Calculated properties

monoclinic Hf₂NbO₆ in P2₁/c, monoclinic / DFT (r2SCAN) / volumetric mass density: 8.68 g/cm3 / energy relative to competing phases: 19 meV per atom / energy of cohesion: 7.47 eV per atom
takedaite (Ca₃(BO₃)₂), (01-12) facet / DFT (r2SCAN) / γ_surf: 0.8 J/m²
monoclinic BiInO₃ in C2/c, monoclinic / the RPA on the volume (on r2SCAN's orbitals) / V0 (RPA): 14.48 Å3/atom [observed: BiInO3 (Pna21): volume 13.99 Å³/atom (diffraction)]
rhombohedral CoFe₂ScIn₂AlO₁₀ in R3m, rhombohedral / r2SCAN+U / volumetric mass density: 5.40 g/cm3 / energy relative to competing phases: 37 meV per atom
Sc2IrO5 in Cc / DFT (r2SCAN) (remark: the magnetic order is undecided) / total magnetic moment per atom: 0.0 Bohr magnetons per atom
tetragonal Lu₇ZrFe₈C₈ in P-4m2, tetragonal / DFT (r2SCAN) / total magnetic moment per atom: 0.0 Bohr magnetons per atom
orthorhombic BaCr₂RuO₆ in Ama2, orthorhombic / r2SCAN+U / volumetric mass density: 5.12 g/cm3 / energy relative to competing phases: 40 meV per atom
Cu3TaSe3S in R3m / DFT (r2SCAN) / total magnetic moment per atom: 0.0 Bohr magnetons per atom
hexagonal Sr₂LaTi₃H₃O₆ in P6₃/mmc, hexagonal / DFT (r2SCAN) / computed Eg: 0.0 eV
tetragonal Ni₂Pd₄Te in P4/mmm, tetragonal / DFT (r2SCAN) / volumetric mass density: 9.99 g/cm3 / energy relative to competing phases: 93 meV per atom / energy of cohesion: 4.07 eV per atom / DOS(EF): 0.44 per eV per atom
Ac5Ge8 in C2/c / hybrid DFT (HSE06) / total magnetic moment per atom: 0.0 Bohr magnetons per atom
tetragonal Mn₅B₃(114) in I4/mcm, tetragonal / DFT (r2SCAN) / γ_surf: 2.5 J/m²
Ti2Al2C3O in P-3m1, (01-12) surface / DFT (r2SCAN) / E_vac − EF: 4.7 eV
Ti15CrAl16 in P4/mmm, double counting: fixed, bands: pbesol, kelvin: 600 / PBEsol+DMFT at 600 K with a fixed double counting, paramagnetic / computed paramagnetic-phase band gap from dynamical mean-field theory: 0.0 eV / mass renormalisation factor within DMFT: 1.51 / DMFT electronic specific heat coefficient per formula unit: 105.4 mJ/(mol K²) / long-lived local magnetic moment (DMFT): 2.02 μB / instantaneous local moment (DFT+DMFT): 2.8 μB
Cu5C2S in I4/mmm / DFT (r2SCAN) / ΔEf: 0.4 eV per atom
tetragonal LiV₂Co₂Pd₇ in P4/mmm, tetragonal, double counting: fixed, bands: r2scan, kelvin: 600 / r2SCAN+DMFT at 600 K with a fixed double counting / smaller of the magnetic-ion shares of the valence and conduction band edge states in DMFT, taken as 0 when no gap exists or a wide band sets it: 0.00 %